Simulation summary

With DFT (r2SCAN), we obtain for tin silicide (Sn₄Si₃) (R3m) (-1% biaxial strain in the (0001) plane) a strain normal to the (0001) plane of 0.469 %. Calculations on Bi₂SbTe₃ (P-3m1) (-4.5% uniaxial strain along [0001], other dimensions held) with vdW-DF3-opt1 yield a uniaxial stress, positive in tension of -2.960 GPa. Calculations on cubic Al₃Ti (+1.5% biaxial strain in the (001) plane, other dimensions held) with DFT (r2SCAN) yield a reflectance at 589 nm of 50.59 %, a refractive index at 589 nm of 3.424, an extinction coefficient at 589 nm of 2.854, a refractive index at 193 nm of 0.866 and an extinction coefficient at 193 nm of 3.217. Calculations on Li2CdSiS2Se2 (Fmm2) with MACE-MPA-0 (machine-learned potential) (remark: without LO-TO splitting) yield a top optical phonon of 456 cm-1. With DFT (r2SCAN), we obtain for vanadium gallium boride (V₂GaB) (P6₃/mmc) (on the lattice of V2GaC) a density of states within about 0.2 eV of the Fermi level of 0.311 states/eV per atom. With hybrid DFT (HSE06), we obtain for cadmium mercury zinc sulfide (CdHg₂ZnS₄) (P3m1) a theoretical smallest direct gap of 1.143 eV and a hole mass (harmonic mean over directions) of 0.319 m_e. With r2SCAN+D3(BJ)-ATM, we obtain for α-CF₄ (C2/c) (at 4 GPa) a theoretical smallest direct gap of 11.18 eV. With DFT-PBEsol, we obtain for AgBa₂SbO₆ (I4/m) a shear modulus (Hill average) of 38.57 GPa, a Young's modulus (Hill average) of 103.7 GPa, an elastic constant C11 of 206.6 GPa, an elastic constant C12 of 88.48 GPa and an elastic constant C13 of 81.98 GPa. With WC, we obtain for MnCu₂SiS₃Se (Cm) (at 5 GPa) a largest spin moment on one atom of 4.049 μB. Calculations on rubidium sodium arsenide (RbNa₅As₂) (Immm) with PET-OMat-S (machine-learned potential) yield an energy of formation of -0.37 eV/atom. Calculations on hafnium titanium oxide (HfTi₇O₁₆) (P1) (+2% uniaxial strain along [001], other dimensions held) with hybrid DFT (HSE06) yield a theoretical smallest direct gap of 3.941 eV. Calculations on Mg2SiS4 (P-3m1) (-1% uniaxial strain along [11-20]) with DFT (r2SCAN) yield a theoretical band gap of 2.83 eV. With SOGGA, we obtain for magnesium cadmium mercury selenide (MgCdHg₂Se₄) (P3m1) (-2% biaxial strain in the (0001) plane) a volume of 27.3 Å³/atom. With DFT (LDA), we obtain for MnRu2In3 (P4/mmm) a density of states within about 0.2 eV of the Fermi level of 0.594 states/eV per atom, a spin polarisation near the Fermi level of -25.76 %, a shear modulus (Hill average) of 70.42 GPa, a Young's modulus (Hill average) of 184.4 GPa, an elastic constant C11 of 211.8 GPa and an elastic constant C12 of 121.6 GPa. With hybrid DFT (HSE06), we obtain for r-BN (R3m) (at 3 GPa) a theoretical smallest direct gap of 6.155 eV. In the lab, BN (hexagonal (h-BN), P63/mmc) shows a smallest direct gap of 6.45 eV (film, doped, 300 K, photocurrent excitation spectroscopy). With GFN1-xTB (tight binding), we obtain for Ge₃Si₃C₂ (Pmm2) a theoretical band gap of 0.16 eV. With DFT (r2SCAN), we obtain for lead zirconium titanium oxide (PbZrTi₂O₇) (P2₁/m) a hole mass (harmonic mean over directions) of 1.828 m_e. With DFT (LDA), we obtain for AuCa₂O₂Cl (R-3m) (+2% biaxial strain in the (0001) plane) an energy relative to the unstrained cell of 5.835 meV/atom and a mean in-plane stress, positive in tension of 2.597 GPa. With MACE-MPA-0 (machine-learned potential), we obtain for the Mg-Hf-Ni-Al compound MgHf₂Ni₄Al (P-3m1) an energy of formation of -0.50 eV/atom. Calculations on indium aluminum gallium selenide (In₂AlGaSe₆) (P1) (+0.75% uniaxial strain along [001]) with DFT-PBEsol yield a mean electron mass of 0.13 m_e. With PET-MAD-S 1.6 (machine-learned potential), we obtain for zinc aluminum tin nitride (ZnAl₂SnN₄) (Pm) a shear modulus (Hill average) of 94.06 GPa, a Young's modulus (Hill average) of 239.6 GPa, a Poisson's ratio (Hill average) of 0.273, a longitudinal speed of sound in a polycrystal of 7.670 km/s, a transverse speed of sound in a polycrystal of 4.283 km/s and an elastic Debye temperature of 621.7 K. Calculations on Hf6SnBi2 (P-62m) (-3% uniaxial strain along [0001]) with DFT (r2SCAN) yield a mean transverse strain of 0.932 %. Calculations on PuAl2 (Fd-3m) with HISS (remark: not the ground state) yield a spin polarisation near the Fermi level of 79.22 % and a largest spin moment on one atom of 5.176 μB. With SCAN+rVV10, we obtain for SiGe₄C₃ (I-42m) a theoretical band gap of 0.53 eV. Calculations on the Pt-Cu-Al compound PtCu₃Al₃ (R3m) with SevenNet-l3i5 (machine-learned potential) yield a lowest optical phonon at the zone centre (negative if imaginary) of 45.81 cm⁻¹. Calculations on the Ca-Ir-In compound CaIrIn (Pnma) with vdW-DF-cx yield a density of states within about 0.4 eV of the Fermi level of 0.458 states/eV per atom. Calculations on scandium titanium nitride (Sc₂TiN₃) (Cmmm) with hybrid DFT (HSE06) yield a density of states within about 0.4 eV of the Fermi level of 0.174 states/eV per atom. Calculations on tungsten titanium hafnium nitride (W₂Ti₃Hf₂N₇) (R3m) with DFT-PBEsol yield a density of states within about 0.4 eV of the Fermi level of 0.434 states/eV per atom. With mBEEF, we obtain for the Co-Pd-Zn compound CoPd₂Zn (P4mm) a density of states within about 0.2 eV of the Fermi level of 0.506 states/eV per atom, a mean Fermi velocity of 4.681 10⁵ m/s, a spin polarisation near the Fermi level of -25.41 % and a largest spin moment on one atom of 1.929 μB. Calculations on the Ta-Ti-Co-Al compound TaTiCo₄Al₂ (P4/mmm) with DFT (LDA) yield a density of states within about 0.2 eV of the Fermi level of 0.872 states/eV per atom, a spin polarisation near the Fermi level of 1.82 % and a largest spin moment on one atom of 0.477 μB. With DFT-PBEsol, we obtain for the Mo-W compound Mo₂W₅ (R-3m) a density of states within about 0.2 eV of the Fermi level of 0.512 states/eV per atom, a shear modulus (Hill average) of 145.9 GPa, a Young's modulus (Hill average) of 378.2 GPa, an elastic constant C11 of 499.6 GPa, an elastic constant C12 of 210.0 GPa and an elastic constant C13 of 221.2 GPa. With DFT-PBEsol, we obtain for P2O2Se (I4/mmm) (remark: without LO-TO splitting) a top optical phonon of 482 cm-1.